{"compound": "hexagonal GdPdAl", "method": "DFT-PBE", "magnetic moment [Bohr magnetons per atom]": 0.00}
{"compound": "MnO2", "space_group": "Pbcn", "method": "DFT-r2SCAN", "maximal altermagnetic spin-splitting energy [eV]": 0.29, "avg. altermagnetic splitting ΔE_avg [eV]": 0.050, "energy of the lowest non-altermagnetic order relative to the lowest altermagnetic order [meV per magnetic atom]": 0.5}
{"compound": "NiCu3", "space_group": "Pm-3m", "method": "DFT-r2SCAN", "bulk modulus B [GPa]": 179}
{"compound": "tetragonal Cs2GeF6", "space_group": "P42/mnm", "method": "r²SCAN+rVV10", "magnetic moment [Bohr magnetons per atom]": 0.00}
{"compound": "monoclinic UO3", "space_group": "P2/m", "method": "DFT-r2SCAN", "bulk modulus B [GPa]": 46}
{"compound": "hexagonal KAuSb", "space_group": "P63/mmc", "method": "DFT-r2SCAN", "crystal density [g cm⁻³]": 6.19, "cohesive energy [eV per atom]": 2.72, "N(EF) [per eV per atom]": 0.56}
{"compound": "rhombohedral KNi3PbS2", "space_group": "R-3m", "method": "r²SCAN+rVV10", "remark": "the magnetic order is undecided", "magnetic moment [Bohr magnetons per atom]": 0.14}
{"compound": "trigonal Ca3InSnI5", "space_group": "P3m1", "method": "optB86b-vdW", "crystal density [g cm⁻³]": 4.20}
{"compound": "tetragonal CsLiSiP2", "space_group": "I-4m2", "method": "r²SCAN+rVV10", "calculated energy gap [eV]": 0.70}
{"compound": "monoclinic Tl2Ca3(CN2)4", "space_group": "C2/m", "method": "r²SCAN+rVV10", "crystal density [g cm⁻³]": 4.13, "energy above the lowest-energy combination of other phases [meV/atom]": 26, "cohesive energy [eV per atom]": 5.46}
{"compound": "β-SrBr2", "measured": "SrBr2 (P4/n): density = 4216 kg/m³ (297 K), cohesive energy = 3.83 eV per atom (heats of formation)", "method": "DFT-r2SCAN", "crystal density [g cm⁻³]": 4.05, "energy above the lowest-energy combination of other phases [meV/atom]": 11, "cohesive energy [eV per atom]": 3.89}
{"compound": "monoclinic Rb2Au2ZnAs2", "space_group": "C2/m", "method": "r²SCAN with spin-orbit coupling", "VBM spin splitting (r2SCAN) [meV]": 0.000, "r2SCAN Rashba coefficient αR at the valence band maximum [eV Å]": 0.00, "r2SCAN spin splitting at the conduction band minimum [meV]": 0.000, "Rashba parameter at the conduction band minimum (r2SCAN) [eV Å]": 0.00, "ΔE_valley (VBM, r2SCAN) [meV]": 0.000}
{"compound": "monoclinic CsPb2FeO6", "space_group": "C2/m", "method": "r²SCAN+rVV10", "bulk modulus B [GPa]": 50}
{"compound": "cubic LiCa2In", "space_group": "Fm-3m", "method": "DFT-r2SCAN", "crystal density [g cm⁻³]": 2.92, "energy above the lowest-energy combination of other phases [meV/atom]": -17, "cohesive energy [eV per atom]": 2.42, "N(EF) [per eV per atom]": 0.55}
{"compound": "cubic Li2PtTe", "space_group": "F-43m", "method": "r²SCAN+rVV10", "crystal density [g cm⁻³]": 8.64, "energy above the lowest-energy combination of other phases [meV/atom]": 247, "cohesive energy [eV per atom]": 3.63, "N(EF) [per eV per atom]": 0.10}
{"compound": "monoclinic Na2Cr2GeO6", "space_group": "C2", "method": "DFT-PBE", "magnetic moment [Bohr magnetons per atom]": 0.00}
{"compound": "trigonal BiCuF6", "space_group": "P-31c", "method": "DFT-r2SCAN", "calculated energy gap [eV]": 1.03}
{"compound": "Co4F13", "space_group": "Immm", "method": "r²SCAN+U", "maximum local moment m_max [μB]": 3.16, "magnetization [T]": 0.06, "energy of the lowest non-ferromagnetic order relative to the ferromagnetic state [meV per magnetic atom]": -106}
{"compound": "Na2NiF6", "space_group": "P321", "method": "r²SCAN+U", "magnetic moment [Bohr magnetons per atom]": 0.00}
{"compound": "cubic UPd4Au", "space_group": "F-43m", "method": "DFT-PBE", "magnetic moment [Bohr magnetons per atom]": 0.25}
{"compound": "MgMn2O4", "space_group": "I41/amd", "measured": "MgMn2O4 (phase not stated): saturation moment per atom = 0.029 μB (4.2 K, approximate)", "method": "PBE+U", "maximum local moment m_max [μB]": 3.37, "magnetization [T]": 0.00, "energy of the lowest non-ferromagnetic order relative to the ferromagnetic state [meV per magnetic atom]": -39}
{"compound": "scheelite LaNbO4", "method": "DFT-PBE", "ΔEf [eV per atom]": -3.15}
{"compound": "TlAgHgTeSe", "space_group": "Cmc21", "method": "an optimally tuned hybrid (PBE-based)", "tuned percentage of short-range HF exchange [%]": 26.2, "Wannier spread Ω of the orbital used for tuning [Å²]": 3.75}
{"compound": "Cs2PtPo2", "space_group": "Cmc21", "method": "r²SCAN+rVV10", "magnetic moment [Bohr magnetons per atom]": 0.00}
{"compound": "tetragonal CsCuZnSe2", "space_group": "I4/m", "method": "DFT-r2SCAN", "V/N [A^3/atom]": 27.3}
{"compound": "triclinic MgBe2H6", "space_group": "P1", "method": "DFT-r2SCAN", "V/N [A^3/atom]": 8.7}
{"compound": "monoclinic Hf2TiO6", "space_group": "C2/c", "method": "DFT-PBE", "magnetic moment [Bohr magnetons per atom]": 0.00}
{"compound": "tetragonal TiCd", "space_group": "P4/mmm", "method": "DFT-r2SCAN", "magnetic moment [Bohr magnetons per atom]": 0.61}
{"compound": "rhombohedral Li3Ni2Mn3O8", "space_group": "R-3m", "method": "r²SCAN+rVV10", "maximum local moment m_max [μB]": 3.30, "magnetization [T]": 0.98, "energy of the lowest non-ferromagnetic order relative to the ferromagnetic state [meV per magnetic atom]": -71}
{"compound": "cubic Na2LiCuF6", "space_group": "Fm-3m", "method": "DFT-r2SCAN", "crystal density [g cm⁻³]": 3.46, "cohesive energy [eV per atom]": 3.82}
{"compound": "nadorite (PbSbO2Cl)", "measured": "volume = 18.69 Å³/atom (diffraction)", "method": "r²SCAN+U", "V/N [A^3/atom]": 19.0}
{"compound": "orthorhombic MoMn2B4", "space_group": "Immm", "method": "DFT-r2SCAN", "V/N [A^3/atom]": 8.5}